Calculated properties

Task: estimate the HSE06 result for GeSiTe3 (No. 12).
Answer: computed energy band gap 0.54 eV

Task: estimate the HSE06 result for LaWN3 (No. 160).
Answer: computed energy band gap 1.39 eV
Experimentally, LaWN3 (R3c) has a band gap of 1.2 eV (powder).

Q: What does HSE06 give for Li2ZnSiTe4 (No. 121)?
A: The computed energy band gap is 1.84 eV.

Task: estimate the r2SCAN result for Ti3Se (No. 63).
Answer: computed energy band gap 0.00 eV

Task: estimate the r²SCAN+rVV10 result for Sr4Bi2O (No. 107).
Answer: computed energy band gap 1.25 eV

Task: estimate the r2SCAN result for Bi2FeTe4 (No. 62).
Answer: computed energy band gap 0.51 eV

Task: estimate the HSE06 result for Ce3ZrO8 (No. 123).
Answer: computed energy band gap 3.63 eV

Q: What does HSE06 give for ZnSnAsP (No. 9)?
A: The computed energy band gap is 1.21 eV.